Simulation summary

compound & space group & system & method & volume [Å^3/atom] & expt. \\
\hline
sphalerite zinc selenide & - & - & DFT (PBEsol) & 22.3 & volume = 22.76 Å³/atom (diffraction) \\
hexagonal lithium phosphide & P6_3/mmc, #194 & +1% (0001) biaxial strain & PBEsol+D3 & 14.3 & unstrained Li3P (P63/mmc): volume = 14.63 Å³/atom (167 K, diffraction) \\
anti-NiAs-type niobium nitride & - & +1% (0001) biaxial strain & SevenNet-0 (machine-learned potential) & 11.1 & unstrained NbN (P63/mmc): volume = 10.55 Å³/atom (diffraction) \\
Al3BN4 & Cm & - & DFT-LDA & 9.1 & - \\